Simulation summary

DFT (r2SCAN) predicts that the (101̄0) surface of ZnGa₂O₄ in R3̄ has an ionization energy of 6.70 eV. r²SCAN+rVV10 predicts that NaGaSb₄ in Pnma has a volume of 30.1 Å³ per atom. strained cells' stresses (r²SCAN) gives tetragonal Cu₂S (temperature: 600, bands: hse06, carriers: holes, doping: 19) a longitudinal modulus, as AMSET was given it of 146 GPa. r²SCAN+U gives Mn₂Ti₃GeO₁₂ in Cmmm a largest atomic moment of 2.62 μB, a magnetisation of 0.00 T and a lead of parallel spins over the best other order of -5 meV per magnetic atom. DFT (r2SCAN) predicts that the (101̄3) surface of Ti₅GeN₄ in P6₃/mmc has a surface energy of 2.10 J/m². DFT (r2SCAN) gives K2BiIrO6 in Fm-3m a density of 6.48 g/cm³, an energy above competing phases of 88 meV/atom, a cohesive energy of 3.99 eV/atom and a states at Fermi level of 0.48 per eV per atom. r²SCAN+rVV10 gives Ga₄GeSe₄ in I4̄ a magnetic moment of 0.00 μB per atom. hybrid DFT (HSE06) gives Mg₆NbO₈ in Cmmm a calculated band gap of 1.69 eV. DFT (PBEsol) predicts that Tc₄Os₄CN in P6̄m2 has a shear modulus of 241 GPa and a Young's modulus of 603 GPa. G0W0 with the Bethe-Salpeter equation (from r²SCAN) predicts that cubic BN has an energy of the lowest direct exciton by G0W0 and the Bethe-Salpeter equation of 11.19 eV and a calculated binding energy of the exciton that the optical gap counts of 0.38 eV. HSEsol predicts that Zr₄TaN₇ in C2 has a volume of 11.5 Å³ per atom. r²SCANh, of the electrons alone, at long wavelengths gives CdGa₁₈P₁₈S in P1 a birefringence of 0.008 and a refractive index of 2.959. DFT (PBEsol) predicts that the (100) surface of Zr₈Ta₃SbO₂₆ in Pnc2 has a surface energy of 2.29 J/m². r²SCAN+D4 gives HgSe in P4₂/mnm a volume of 30.8 Å³ per atom. Experiment gives HgSe (F-43m) a volume of 28.07 Å³/atom (diffraction). r²SCAN+U predicts that KNiO₂ in P1̄ has a volume of 14.8 Å³ per atom. r²SCAN+D4 gives Th2Te5 in C2/m a magnetic moment of 0.00 μB per atom. DFT (r2SCAN) predicts that YCu4Zn in P-6m2 has a density of 7.57 g/cm³, an energy above competing phases of 25 meV/atom, a cohesive energy of 3.75 eV/atom and a states at Fermi level of 0.56 per eV per atom. r²SCAN+U predicts that ZnNiGe₂O₆ in R3 has a formation energy of -1.75 eV per atom. DFT (r2SCAN) predicts that kesterite Cu₂ZnSiSe₄ has an electronic permittivity by r2SCAN of 8.36. phonons alone in r²SCAN, at 300 K predicts that PtIrO₂ in R3̄m has a mean free path of electrons at 300 K in r2SCAN of 25.2 nm. DFT (r2SCAN) predicts that Mg₂HfB₆ in P6/mmm has a formation energy of -0.47 eV per atom. DFT (r2SCAN) predicts that ordered Sn₀.₅Ge₀.₅Te in R3̄m has a magnetic moment of 0.00 μB per atom. DD-r²SCANH with spin-orbit coupling gives scheelite-type ZrGeO₄ an excess of the least direct gap over the band gap by DD-r2SCANH of 0.16 eV. hybrid DFT (HSE06) gives Ge₄SiS₆ in Cc a calculated least direct gap of 2.33 eV. DFT (r2SCAN) gives the (312) surface of ordered PtSe₀.₂S₀.₈ in P4₂/m a surface energy of 1.07 J/m². DFT (r2SCAN) predicts that MgZnAl4S8 in F-43m has a formation energy of -1.30 eV per atom. DFT (r2SCAN) predicts that TlGa₃Al₄I₁₆ in P2 has a formation energy of -0.69 eV per atom. DFT (r2SCAN) gives SrHfZr₂N₄ in R3m a formation energy of -1.78 eV per atom. DFT (r2SCAN) predicts that AgUS₃ in R3̄ has a shear modulus of 9 GPa and a Young's modulus of 27 GPa. DFT (r2SCAN) gives ScTaIr₂Sb₂ in I4̄2d a volume of 20.3 Å³ per atom. DFT (r2SCAN) gives Sc₂Au₃Al₅ in Cmc2₁ a shear modulus of 54 GPa and a Young's modulus of 139 GPa. r²SCAN+rVV10 gives elpasolite Cs₂NaBiCl₆ a density of 3.78 g/cm³, an energy above competing phases of -12 meV/atom and a cohesive energy of 3.25 eV/atom.